PtNi3 (C2/c, no. 15), (001)-oriented surface, 7.3 Å thick; RPBE; net moment: 0.63 μB/atom
ZrTaB2 (R-3m, no. 166), (10-10)-oriented surface, 4.8 Å thick; PBE; surface energy: 2.80 J/m2
silicon (Si), (001)-oriented surface, 4.1-Å-thick slab passivated with hydrogen; HSE06@PBE; theoretical smallest direct gap: 3.401 eV; vs experimental value: bulk Si (Fd-3m): smallest direct gap 3.4 eV (300 K)
fergusonite lanthanum niobate (C2/c, no. 15), (010)-oriented surface, 11.4 Å thick; PBEsol; electron affinity: 3.24 eV
MnBi2Te4 (R-3m), sheet, 2 layers; r2SCAN; ionization energy: 4.71 eV
tantalum pentoxide (Ta2O5) (Pmmn, no. 59), (010)-oriented surface, 6.6 Å thick; revTPSS; ionization energy: 5.62 eV
AlGa2BN4 (Amm2, no. 38); PET-MAD-S 1.6+D3(BJ) (machine-learned potential); highest zone-centre vibration of the computed cell: 853.7 cm⁻¹
zinc metasilicate (ZnSiO3) (R32, no. 155); rigid-ion Morse (force field); elastic constant C44: 44.16 GPa; Poisson's ratio (Hill average): 0.349; longitudinal speed of sound in a polycrystal: 7.780 km/s; transverse speed of sound in a polycrystal: 3.744 km/s; elastic Debye temperature: 603.5 K
hexagonal FeTe (P63/mmc); PBEsol; lattice constant a: 4.012 Å; lattice constant c: 4.970 Å; density: 8.794 g/cm³; mean distance to the nearest neighbour: 2.557 Å; shortest distance between two atoms: 2.485 Å; vs experimental value: a = 3.81, c = 5.68 Å (NiAs type); FeTe (P4/nmm): density 6.8 g/cm³
PtPdGe2 (Pmn21), (100) surface, 3.7 Å film; PET-MAD-S 1.6 (machine-learned potential); surface energy: 0.85 J/m2
rhombohedral graphite (carbon), two-dimensional (2D) nanosheet, 3 layers thick; PBEsol; work function: 4.37 eV; vs experimental value: C (graphene monolayer, P63/mmc): work function 4.4 eV (monolayer, UPS)
WMo (Imma), (001) surface, 13.5 Å film; PBEsol (remark: doubtful); density of states within about 0.2 eV of the Fermi level: 0.672 states/eV per atom